First-principles data

Formula	Space group	Case	Theory	Remark	Calculated bandgap energy [eV]	experiment
KLi2F3(100) surface	I4/mmm	slab thickness = 3.8 Å	N12-SX	-	7.53	-
TiPdNiAu	-	(100)-cut slab, ≈8 Å thick, Au → Cu substitution at the outermost Au sites	PBEsol	-	0.00	-
PtSSe	C2/m	sheet, 3 layers	HSE06+D3	-	1.22	-
Ti2IrRh5	I4/mmm	-	r²SCAN	-	0.00	-
Cs2CuNiAs2	P1	-	HISS	-	0.00	-
La5RuSn2	-	(010)-cut slab, ≈12-Å-thick layer with the outermost La substituted by Lu, indices in the ordered crystal's lattice basis	PBEsol	-	0.00	-
AgAlTeSe	I212121	-	DD-r²SCANH	-	2.28	-
NbMnFeAl(110) surface	F-43m	slab thickness = 4.2 Å	TASK	-	0.00	-
Rb2NaRhBr6(11-20) surface	P-3m1	slab thickness = 11.0 Å	HSE06	-	2.87	-
Nb2WMo4(100) surface	Fmm2	slab thickness = 4.7 Å	r²SCAN	-	0.00	-
WMoC(10-10) surface	P-3m1	slab thickness = 10.5 Å	HSE06	-	0.00	-
Hf4GaSnN2(11-20) surface	P-6m2	slab thickness = 4.8 Å	HSE12s	-	0.00	-
HfZrCuSi4(001) surface	Cmcm	slab thickness = 3.7 Å	HISS	-	0.00	-
BaReF6(11-20) surface	R-3m	slab thickness = 3.7 Å	HISS	-	5.03	-
Mg4IrRh3(10-10) surface	R-3m	slab thickness = 6.3 Å	HSE06	-	0.00	-
Mg2AgAlS4	I-42m	-	r²SCAN+rVV10	-	2.93	-
AuGa(11-20) surface	P63/mmc	slab thickness = 9.6 Å	r²SCAN	-	0.00	bulk AuGa (Pnma): band gap 0 eV (a metal, no gap)
YSc2GaC	P4/mmm	-	HSE06	-	0.00	-
Ge2O3	R-3	two-dimensional (2D) nanosheet, number of layers: 2	rev-vdW-DF2	-	3.31	-
ordered Hf0.6Ti0.4SSe	Cm	two-dimensional (2D) nanosheet, number of layers: 2	HSE12	-	1.07	-
CdZn2STe2	P3m1	-	HSE12	-	1.86	-
ZrTi5C6	C2/m	(010) surface, 13.9 Å film	HSE06	-	0.00	-
NaRuBi2O6(001) surface	P21/c	slab thickness = 12.0 Å	r²SCAN	not the ground state	0.49	-
Co2Pt	C2/m	-	HSE06	-	0.00	-